Computed values

formula	symmetry	case	method	remark	result	experiment
Pb₂SeTe	Pmmn	iodine on the tellurium site, 1 in 8	DFT-r2SCAN	-	lattice constant a 4.423 Å; lattice constant b 7.713 Å; lattice constant c 7.723 Å; mean distance from the doped site to its 6 nearest neighbours 3.439 Å; change in volume per atom 1.040 %	-
NaGaGeO₄	I-4	tin on the gallium site, 1 in 5	DFT-r2SCAN	-	lattice constant a 5.061 Å; lattice constant c 8.004 Å; mean distance from the doped site to its 4 nearest neighbours 2.064 Å; change in volume per atom 2.916 %	-
anti-K2NiF4-type K₄OBr₂	-	-	DFT-HSE06	-	lattice constant a 5.180 Å; lattice constant c 16.63 Å; density 2.472 g/cm³; mean distance to the nearest neighbour 2.792 Å; shortest distance between two atoms 2.556 Å	a = 5.145, c = 16.527 Å (diffraction)
Ti₂Mo₂S₅Te₃	P3m1	-	r2SCAN+rVV10	-	lattice constant a 3.377 Å; lattice constant c 26.02 Å	-
In2Ga4AsSb5	P3m1	-	DFT-r2SCAN	-	lattice constant a 4.367 Å; lattice constant c 21.71 Å	-
AgSnBi	I4mm	-	DFT-r2SCAN	-	lattice constant a 3.360 Å; lattice constant c 13.52 Å; density 9.472 g/cm³; mean distance to the nearest neighbour 3.063 Å; shortest distance between two atoms 3.019 Å	-
SrMnCr₂O₈	P-3	vanadium on the chromium site, 1 in 6	DFT-r2SCAN	not the ground state	lattice constant a 5.444 Å; lattice constant c 6.806 Å; mean distance from the doped site to its 4 nearest neighbours 1.703 Å; change in volume per atom -0.713 %	-
BeCd₃Zn₂Te₆	P1	-	DFT-r2SCAN	-	lattice constant a 4.382 Å; lattice constant b 7.271 Å; lattice constant c 11.74 Å	-
KPO2H2	C2/c	-	DFT-HSE06	-	lattice constant a 7.357 Å; lattice constant b 7.469 Å; lattice constant c 7.245 Å	-
CoSi	Pnma	-	DFT-r2SCAN	-	lattice constant a 5.334 Å; lattice constant b 2.887 Å; lattice constant c 5.928 Å; density 6.332 g/cm³; mean distance to the nearest neighbour 2.270 Å; shortest distance between two atoms 2.270 Å	CoSi (FeSi type, P213): density 6.506 g/cm³
K₂TlGaF₆	R-3	-	DFT-r2SCAN	-	lattice constant a 6.395 Å; lattice constant c 14.54 Å	-
δ-SrSiO₃	-	-	DFT-r2SCAN	-	lattice constant a 6.944 Å; lattice constant b 6.957 Å; lattice constant c 9.706 Å	a = 6.874, b = 6.894, c = 9.717 Å (on the paper's own axes)
Pu₃Si₂	P4/mbm	gallium on the silicon site, 1 in 12	DFT-PBEsol	-	lattice constant a 7.352 Å; lattice constant c 4.011 Å; mean distance from the doped site to its nearest neighbour 2.442 Å; change in volume per atom 0.568 %	-
CoPtNiAl	Cm	tin on the aluminum site, 1 in 9	DFT-r2SCAN	-	lattice constant a 4.734 Å; lattice constant b 2.733 Å; lattice constant c 8.247 Å; mean distance from the doped site to its 12 nearest neighbours 2.736 Å; change in volume per atom 1.770 %	-
scheelite SrWO₄	I4₁/a	-	DFT-HSE06	-	lattice constant a 5.447 Å; lattice constant c 11.99 Å	a = 5.4, c = 11.9 Å (tetragonal)
Mg₃CdZn₄O₈	C2	-	DFT-r2SCAN	-	lattice constant a 7.795 Å; lattice constant b 7.966 Å; lattice constant c 6.609 Å	-
Pt₅Se₈Te₂	P-3m1	-	r2SCAN+D3(BJ)	-	lattice constant a 3.801 Å; lattice constant c 25.78 Å	-
Mg₄PdZn₂	-	(0001) surface slab, about 7 Å thick (on the ordered crystal's own axes)	DFT-PBEsol	-	lattice constant a 4.520 Å; mean distance to the nearest neighbour 2.719 Å; height between the outermost atoms 5.385 Å	-
Ti4IrCu	-	(110) film, about 8 Å thick	DFT-PBEsol	-	lattice constant a 4.234 Å; lattice constant b 10.03 Å; mean distance to the nearest neighbour 2.560 Å; height between the outermost atoms 6.479 Å	-
HfCoPt₂	P4/mmm	-	DFT-PBEsol	-	lattice constant a 3.863 Å; lattice constant c 3.922 Å	-
Pb4Sn2STe5	P3m1	I substituting for Te (site 3 of 5), 1 in 20	DFT-r2SCAN	-	lattice constant a 4.538 Å; lattice constant c 22.27 Å; mean distance from the doped site to its 6 nearest neighbours 3.424 Å; change in volume per atom 0.528 %	-
beta-TeO₃	-	rhenium on the tellurium site, 1 in 8	DFT-r2SCAN	-	lattice constant a 4.960 Å; lattice constant c 13.11 Å; mean distance from the doped site to its 6 nearest neighbours 1.881 Å; change in volume per atom 0.883 %	-
kotulskite (PdTe)	P63/mmc	Bi substituting for Pd, 6.25% Bi	DFT-r2SCAN	-	lattice constant a 4.222 Å; lattice constant c 5.833 Å; mean distance from the doped site to its 8 nearest neighbours 3.049 Å; change in volume per atom 3.626 %	-
NbW₃Si₈	P4/mmm	-	DFT-r2SCAN	-	lattice constant a 3.222 Å; lattice constant c 15.82 Å	-
LaYSbO2	I4mm	-	DFT-r2SCAN	-	lattice constant a 3.942 Å; lattice constant c 13.70 Å; density 5.952 g/cm³; mean distance to the nearest neighbour 2.524 Å; shortest distance between two atoms 2.241 Å	-
Na4MgSi2Se6	C2	-	DFT-HSE06	-	lattice constant a 7.666 Å; lattice constant b 11.87 Å; lattice constant c 7.080 Å; density 3.478 g/cm³; mean distance to the nearest neighbour 2.524 Å; β of the conventional cell 106.6 °	density 3.506 g/cm³ (monoclinic, from X-ray cell)
InGa₂AlP₄	P1	-	DFT-r2SCAN	-	lattice constant a 3.918 Å; lattice constant b 6.935 Å; lattice constant c 13.61 Å	-
Cu2HgSnS2Te2	Fmm2	Ga substituting for Hg, 1 in 4	DFT-r2SCAN	-	lattice constant a 8.474 Å; lattice constant b 8.326 Å; lattice constant c 11.52 Å; mean distance from the doped site to its 4 nearest neighbours 2.479 Å; change in volume per atom -0.947 %	-
Ag₅InSn	C2/c	aluminum on the indium site, 1 in 4	DFT-r2SCAN	-	lattice constant a 12.35 Å; lattice constant b 7.959 Å; lattice constant c 5.461 Å; mean distance from the doped site to its 9 nearest neighbours 2.767 Å; change in volume per atom -1.245 %	-
Hf₂Ta₃Nb₃C₈	C2/m	-	DFT-r2SCAN	-	lattice constant a 11.04 Å; lattice constant b 6.372 Å; lattice constant c 6.382 Å; β of the conventional cell 125.3 °	-
Y₂Pt₃PdGa₄	C222	-	DFT-r2SCAN	-	lattice constant a 5.841 Å; lattice constant b 5.851 Å; lattice constant c 10.71 Å	-
2H-YCuO2	P63/mmc	Au substituting for Y, 1 in 8	DFT-PBEsol	-	lattice constant a 3.519 Å; lattice constant c 11.31 Å; mean distance from the doped site to its 6 nearest neighbours 2.347 Å; change in volume per atom -0.504 %	-